{"formula": "wolframite-type MgMoO4", "sg": "P2/c", "case": "Zr substituting for Mo, 12.5% Zr", "xc": "HSE06", "a-axis length [Å]": 4.703, "length of lattice vector b [Å]": 5.720, "c [Å]": 4.928, "mean dopant–neighbour distance over the 4 closest atoms [Å]": 2.026, "ΔV/V (per-atom volumes) [%]": 1.807}
{"formula": "Ag6Rh2Sc7Mg", "sg": "I4mm, tetragonal", "xc": "r2SCAN", "remark": "doubtful: the k-mesh, or the interpolation on it, may be too coarse", "a-axis length [Å]": 4.648, "c [Å]": 27.87}
{"formula": "RuPt", "sg": "R-3m", "case": "Ag substituting for Ru, 1 in 16", "xc": "PBEsol", "a-axis length [Å]": 2.724, "c [Å]": 13.30, "mean dopant–neighbour distance over the 12 closest atoms [Å]": 2.774, "ΔV/V (per-atom volumes) [%]": 0.661}
{"formula": "NbZrSi4", "sg": "F222, orthorhombic", "xc": "r2SCAN", "a-axis length [Å]": 4.963, "length of lattice vector b [Å]": 8.537, "c [Å]": 8.780, "D_calc [g cm⁻³]": 5.293, "⟨d_NN⟩ [Å]": 2.595, "average distance d_avg from Zr to the 14 nearest atoms [Å]": 2.926}
{"formula": "Sn5AlZr10", "sg": "Amm2, orthorhombic", "case": "well-separated dopants", "xc": "r2SCAN", "a-axis length [Å]": 11.58, "length of lattice vector b [Å]": 14.65, "c [Å]": 8.485, "shortest Al–Al distance [Å]": 5.789}
{"formula": "Ga8Te4SeS3", "sg": "Pm, monoclinic", "case": "Bi(Te) (site 4 of 4), 1/8 substitution", "xc": "r²SCAN+D3(BJ)", "a-axis length [Å]": 6.708, "length of lattice vector b [Å]": 3.796, "c [Å]": 16.68, "ΔV/V (per-atom volumes) [%]": 0.116}
{"formula": "Mg3Sr4", "sg": "Cmmm, orthorhombic", "case": "Cu(Mg), 1/12 substitution", "xc": "r2SCAN", "a-axis length [Å]": 6.523, "length of lattice vector b [Å]": 11.73, "c [Å]": 7.264, "ΔV/V (per-atom volumes) [%]": -0.726}
{"formula": "SmKF4", "sg": "Pnma, orthorhombic", "xc": "PBEsol", "a-axis length [Å]": 6.166, "length of lattice vector b [Å]": 3.674, "c [Å]": 15.32, "D_calc [g cm⁻³]": 5.079, "⟨d_NN⟩ [Å]": 2.360, "shortest interatomic distance [Å]": 2.241, "measured": "a = 6.24, b = 3.73, c = 15.57 Å (diffraction, on the paper's own axes)"}
{"formula": "Mo3WS6Te2", "sg": "P-6m2, hexagonal", "case": "Fe(Mo) (next to 6 S), 1/9 substitution", "xc": "r²SCAN+rVV10", "a-axis length [Å]": 3.261, "c [Å]": 25.66, "mean dopant–neighbour distance over the 6 closest atoms [Å]": 2.456, "ΔV/V (per-atom volumes) [%]": -0.177}
{"formula": "VAg3Te4", "sg": "P-43m, cubic", "case": "Cd(Ag), 1/12 substitution", "xc": "r2SCAN", "a-axis length [Å]": 6.442, "mean dopant–neighbour distance over the 4 closest atoms [Å]": 2.788, "ΔV/V (per-atom volumes) [%]": 1.566}
{"formula": "Al3Ag4", "sg": "I4mm, tetragonal", "case": "Ni(Al) (site 3 of 3), 1/15 substitution", "xc": "r2SCAN", "a-axis length [Å]": 2.838, "c [Å]": 28.50, "mean dopant–neighbour distance over the 12 closest atoms [Å]": 2.801, "ΔV/V (per-atom volumes) [%]": -1.377}
{"formula": "monoclinic InVO4", "sg": "C2/m", "xc": "r2SCAN", "a-axis length [Å]": 10.30, "length of lattice vector b [Å]": 9.429, "c [Å]": 7.059, "β angle of the conventional unit cell [degrees]": 104.8, "measured": "a = 10.271, b = 9.403, c = 7.038 Å (powder X-ray diffraction, on the paper's own axes)"}
{"formula": "Cd2SrBa", "sg": "R3m, rhombohedral", "xc": "r2SCAN", "a-axis length [Å]": 5.019, "c [Å]": 23.45, "D_calc [g cm⁻³]": 4.380, "⟨d_NN⟩ [Å]": 3.224, "average distance d_avg from Ba to the 7 nearest atoms [Å]": 3.703}
{"formula": "Co7P4", "sg": "P-6m2", "xc": "PBEsol", "a-axis length [Å]": 6.500, "c [Å]": 3.173}
{"formula": "Ni4Ti3Si4", "sg": "C2/m, monoclinic", "case": "Zr(Ti) (6-fold site), 1/9 substitution", "xc": "r2SCAN", "a-axis length [Å]": 7.318, "length of lattice vector b [Å]": 12.15, "c [Å]": 3.709, "mean dopant–neighbour distance over the 6 closest atoms [Å]": 2.709, "ΔV/V (per-atom volumes) [%]": 1.021}
{"formula": "TiZrMgO5", "sg": "Cmc21, orthorhombic", "xc": "r2SCAN", "a-axis length [Å]": 3.817, "length of lattice vector b [Å]": 10.04, "c [Å]": 10.33}
{"formula": "Ca6IrAg5", "sg": "C2/m", "xc": "r2SCAN", "a-axis length [Å]": 5.112, "length of lattice vector b [Å]": 15.36, "c [Å]": 7.317}
{"formula": "Al2Ni3PdZr2", "sg": "P3m1, trigonal", "case": "Ga(Al) (next to 3 Ni and 3 Pd), 1/8 substitution", "xc": "r2SCAN", "a-axis length [Å]": 4.122, "c [Å]": 8.231, "mean dopant–neighbour distance over the 6 closest atoms [Å]": 2.500, "ΔV/V (per-atom volumes) [%]": -0.045}
{"formula": "hexagonal lithium peroxide", "case": "Mg(Li) (site 2 of 2), 1/16 substitution", "xc": "r2SCAN", "a-axis length [Å]": 3.110, "c [Å]": 7.810, "mean dopant–neighbour distance over the 6 closest atoms [Å]": 2.003, "ΔV/V (per-atom volumes) [%]": 2.685}
{"formula": "AlGa4Mn", "sg": "I4/mcm, tetragonal", "xc": "PBEsol", "a-axis length [Å]": 6.251, "c [Å]": 9.658}
{"formula": "RhScTe", "sg": "F-43m, cubic", "case": "Ir(Rh), 1/8 substitution", "xc": "r2SCAN", "a-axis length [Å]": 6.279, "mean dopant–neighbour distance over the 8 closest atoms [Å]": 2.724, "ΔV/V (per-atom volumes) [%]": 0.168}
{"formula": "Mg2SSe", "sg": "I-42d, tetragonal", "case": "I(S), doped with 6.25% iodine", "xc": "r2SCAN", "a-axis length [Å]": 5.830, "c [Å]": 11.65, "mean dopant–neighbour distance over the 4 closest atoms [Å]": 2.884, "ΔV/V (per-atom volumes) [%]": 1.368}
{"formula": "HfNb2WC3", "sg": "R3m", "xc": "r2SCAN", "a-axis length [Å]": 3.148, "c [Å]": 30.52}
{"formula": "Ba6SSe3Te2", "sg": "C2/m, monoclinic", "xc": "r2SCAN", "a-axis length [Å]": 20.82, "length of lattice vector b [Å]": 4.770, "c [Å]": 9.569}